First-principles data

* theta-tantalum mononitride in P-6m2, biaxially strained by +0.5% in the (0001) plane: SevenNet-0 (machine-learned potential) atomic volume 11 Å³/atom; vs expt.: unstrained TaN (P-6m2): volume = 10.78 Å³/atom (diffraction)
* CoPt5Si2Ge in Pm, biaxially strained by +2% in the (001) plane: MACE-MPA-0 (machine-learned potential) atomic volume 15 Å³/atom
* AgZrGe in I4/mmm: PBE N(E) within ~0.2 eV of E_F 0.283 states/eV per atom
* PdTe2 (palladium ditelluride) in Pa-3: PBEsol atomic volume 24 Å³/atom; vs expt.: PdTe2 (P-3m1): volume = 23.90 Å³/atom (113 K, diffraction)